Computed values

Compound	Symmetry	System	experiment	Method	Remark	E_f [eV per atom]
Mg2YAg	F-43m	-	-	RPA@r2SCAN	-	-0.15
SrPdAu4	P-6m2	-	-	PET-MAD-S 1.6 (machine-learned potential)	-	-0.51
HfZrTi2Se2Te6	Pm	2 + 2 superlattice	-	rev-vdW-DF2	-	-0.89
Hf2Sc4CuAu	Pmmm	1 + 1 superlattice	-	HSE06	doubtful: it includes the strain energy of another functional's geometry	-0.23
NaPoSe2	I41/amd	-	-	MS2	doubtful: it includes the strain energy of another functional's geometry	-0.58
CaYSeS	P4mm	4 + 4 superlattice	-	HSE06	-	-2.14
TaMoRh2	P4/mmm	2 + 2 superlattice	-	r2SCAN	-	-0.32
SrPt2Ge	R-3m	-	-	r2SCAN	-	-0.78
Ba2OTe	P4/nmm	-	-	PBEsol	-	-2.27
CsRb3Pt2Bi4	Amm2	-	-	r2SCAN	-	-0.47
CaMgLa2Ga8	P-4m2	2 + 2 superlattice	-	MACE-MPA-0 (machine-learned potential)	-	-0.41
Ag2AlGaS4	P2221	2 + 2 superlattice	-	PBEsol	-	-0.64
CrMoB3	C2/m	2 + 2 superlattice	-	PBEsol	-	-0.44
MoPt2-type VPt2	-	-	formation enthalpy = -111.6 kJ/mol (direct synthesis calorimetry at 1473 K)	LDA	-	-0.59
Y2CuAgO4	P-6m2	1 + 1 superlattice	-	RPA@r2SCAN	-	-2.58
La2Pt2CuAuZn4	P-4m2	1 + 1 superlattice	-	PET-OMAD-S (machine-learned potential)	doubtful: it relaxed to a cell whose proportions differ from the given one's by over 8%	-0.58
Lu3PbC	Pm-3m	-	-	r2SCAN	-	-0.71
ZnCdGa2O5	R3m	2 + 2 superlattice	-	r2SCAN	-	-1.71
Sc3SiS2	Immm	-	-	PBEsol	-	-1.62
Mo2C	P-3m1	-	Mo2C (cph metal sublattice): formation enthalpy = -46 kJ/mol (298 K)	OFR2	-	-0.12
Ta4Al3Si3	P2/c	2 + 2 superlattice	-	r2SCAN	-	-0.29
SrNiRuGe2	I-4m2	-	-	LDA	doubtful: it includes the strain energy of another functional's geometry	-0.52
Zr8Co2IrPt	P422	1 + 1 superlattice	-	r2SCAN	-	-0.48
Ti2Tc2NiPdAl2	P-4m2	1 + 1 superlattice	-	mBEEF	doubtful: it includes the strain energy of another functional's geometry	-0.73
Sr2Li2BiSbTe6	Pm	1 + 1 superlattice	-	PBEsol	-	-0.84
TiVB2	Amm2	3 + 3 superlattice	-	PET-OMAD-S (machine-learned potential)	-	-0.88
NiPdAl	P4/mbm	1 + 1 superlattice	-	HSE06	-	-0.50
MnS2	P63/mmc	-	MnS2 (Pa-3): formation enthalpy = -223.9 kJ/mol (298 K)	RPA@PBEsol	doubtful: it includes the strain energy of another functional's geometry	-0.57
AgCuCoSn	Pmmm	-	-	PBEsol	-	0.12
ZrSn	Cmcm	-	-	LDA	doubtful: it includes the strain energy of another functional's geometry	-0.53
MnCoPtAl	F-43m	-	-	PBEsol	-	-0.52
Pd2AlSn	Pmc21	1 + 1 superlattice	-	optB88-vdW	doubtful: it includes the strain energy of another functional's geometry	-0.60